Computed values

Task: estimate the PBEsol result for In₂AlN₃ [Cm].
Answer: density 6.037 g/cm³, mean distance to the nearest neighbour 1.996 Å, lattice constant a 12.51 Å, lattice constant b 3.377 Å, lattice constant c 8.066 Å and β of the conventional cell 105.3 °

Task: estimate the PBEsol result for Te₂MoO₉ [Cmmm].
Answer: density 4.691 g/cm³, mean distance to the nearest neighbour 1.900 Å, lattice constant a 7.257 Å, lattice constant b 12.73 Å, lattice constant c 3.795 Å and mean distance from the Te site to its 6 nearest neighbours 1.912 Å

Experiment gives TaN (P63/mmc) a = 3.048, c = 4.918 Å (diffraction). Experiment gives TaN (hexagonal, P-62m) a density of 14.36 g/cm³ (theoretical density).
Task: estimate the PBE result for TaN [P6₃/mmc].
Answer: density 15.04 g/cm³, mean distance to the nearest neighbour 2.219 Å, lattice constant a 2.969 Å, lattice constant c 5.637 Å and mean distance from the Ta site to its 6 nearest neighbours 2.219 Å

Q: What does PBEsol give for CdZn3O4 [P1] (P1 order with 42% unlike pairs)?
A: The density is 6.009 g/cm³, the mean distance to the nearest neighbour is 1.996 Å, the lattice constant a is 3.309 Å, the lattice constant b is 5.767 Å and the lattice constant c is 6.317 Å.

Task: estimate the PBEsol result for ordered Ba₀.₅Sr₀.₅Hf₀.₅Ti₀.₅O₃ [P4₂/mmc].
Answer: density 6.923 g/cm³, mean distance to the nearest neighbour 2.154 Å, lattice constant a 5.689 Å, lattice constant c 8.111 Å and mean distance from the Ti site to its 6 nearest neighbours 1.978 Å

Task: estimate the PBEsol result for YNiO₃ [R3̄c].
Answer: density 6.394 g/cm³, mean distance to the nearest neighbour 1.972 Å, lattice constant a 5.358 Å, lattice constant c 12.26 Å and mean distance from the Y site to its 6 nearest neighbours 2.414 Å

Task: estimate the PBEsol result for Na2TaNO6 [R32].
Answer: density 3.881 g/cm³, mean distance to the nearest neighbour 1.679 Å, lattice constant a 5.601 Å, lattice constant c 15.92 Å and mean distance from the Ta site to its 3 nearest neighbours 1.806 Å

Task: estimate the PBEsol result for Sr₂CuTeO₆ [Fm3̄m].
Answer: density 6.221 g/cm³, mean distance to the nearest neighbour 2.111 Å, lattice constant a 7.903 Å and mean distance from the Sr site to its 12 nearest neighbours 2.795 Å

Q: What does PBE give for C15 LuFe2 [Fd-3m] (spins alternating (001) planes)?
A: The density is 10.64 g/cm³ and the mean distance to the nearest neighbour is 2.640 Å.

In experiments on PdCoO2 (R-3m), a = 2.83, c = 17.745 Å (3R delafossite, powder X-ray diffraction).
Task: estimate the PBE result for delafossite PdCoO2 [R-3m].
Answer: density 7.777 g/cm³, mean distance to the nearest neighbour 1.936 Å, lattice constant a 2.861 Å, lattice constant c 17.83 Å and mean distance from the Pd site to its 2 nearest neighbours 2.010 Å

Measurements on Nb3Ga (Pm-3n) find a = 5.171 Å (Cr3Si type, annealed).
Task: estimate the PBEsol result for A15 Nb₃Ga.
Answer: density 8.621 g/cm³, mean distance to the nearest neighbour 2.636 Å, lattice constant a 5.120 Å and mean distance from the Nb site to its 14 nearest neighbours 2.975 Å

Task: estimate the PBEsol result for AuBi [P4/mmm].
Answer: density 14.63 g/cm³, lattice constant a 3.433 Å, lattice constant c 3.910 Å and mean distance from the Au site to its 12 nearest neighbours 3.222 Å

Task: estimate the PBEsol result for Ta₅P₆ [P6₃/mcm].
Answer: density 10.09 g/cm³, mean distance to the nearest neighbour 2.485 Å, lattice constant a 5.976 Å, lattice constant c 11.61 Å and mean distance from the P site to its 5 nearest neighbours 2.504 Å

Task: estimate the PBE result for NbCu [P4/mmm].
Answer: density 8.621 g/cm³, mean distance to the nearest neighbour 2.760 Å, lattice constant a 2.760 Å, lattice constant c 3.955 Å and mean distance from the Nb site to its 12 nearest neighbours 2.772 Å

Q: What does PBEsol give for BaGe₄ [I4/mmm]?
A: The density is 6.013 g/cm³, the mean distance to the nearest neighbour is 2.835 Å, the lattice constant a is 4.714 Å, the lattice constant c is 10.63 Å and the mean distance from the Ge site to its first shell of neighbours is 2.679 Å.

Task: estimate the PBEsol result for Hf₃Co₃Ge₂Si [P6̄].
Answer: density 11.24 g/cm³, mean distance to the nearest neighbour 2.495 Å, lattice constant a 6.274 Å, lattice constant c 3.839 Å and mean distance from the Hf site to its 7 nearest neighbours 2.718 Å

Task: estimate the PBE result for GaAlO₃ [R3c].
Answer: density 5.120 g/cm³ and mean distance to the nearest neighbour 1.901 Å

Q: What does PBE+D3(BJ) give for AgAlO₂ [P4/mmm]?
A: The density is 5.685 g/cm³, the mean distance to the nearest neighbour is 2.009 Å, the lattice constant a is 3.630 Å, the lattice constant c is 3.699 Å and the mean distance from the Ag site to its 8 nearest neighbours is 2.591 Å.

Task: estimate the rev-vdW-DF2 result for Ge2SSe [Pmc21].
Answer: density 4.764 g/cm³ and mean distance to the nearest neighbour 2.486 Å

Task: estimate the PBEsol result for BeZnSeTe [P3m1].
Answer: density 5.214 g/cm³, mean distance to the nearest neighbour 2.398 Å, lattice constant a 3.961 Å, lattice constant c 6.587 Å and mean distance from the Be site to its 4 nearest neighbours 2.384 Å

Task: estimate the PBEsol result for Pb2SnTiO6 [P4/mmm].
Answer: density 8.799 g/cm³, mean distance to the nearest neighbour 2.132 Å, lattice constant a 4.006 Å, lattice constant c 7.962 Å and mean distance from the Sn site to its 6 nearest neighbours 2.022 Å

Q: What does PBE give for Sn₅SbAs₆ [Cm]?
A: The density is 6.136 g/cm³, the mean distance to the nearest neighbour is 2.704 Å, the lattice constant a is 7.290 Å, the lattice constant b is 12.06 Å, the lattice constant c is 7.912 Å and the β of the conventional cell is 115.0 °.

Task: estimate the PBEsol result for Zr₃Co₃Ge₂Si [P6̄].
Answer: density 7.777 g/cm³, mean distance to the nearest neighbour 2.516 Å, lattice constant a 6.315 Å, lattice constant c 3.856 Å and mean distance from the Zr site to its 15 nearest neighbours 2.956 Å

Q: What does PBE give for SnC₂O₆ [C222]?
A: The density is 3.588 g/cm³, the mean distance to the nearest neighbour is 1.448 Å, the lattice constant a is 4.473 Å, the lattice constant b is 8.925 Å, the lattice constant c is 5.535 Å and the mean distance from the C site to its 4 nearest neighbours is 1.398 Å.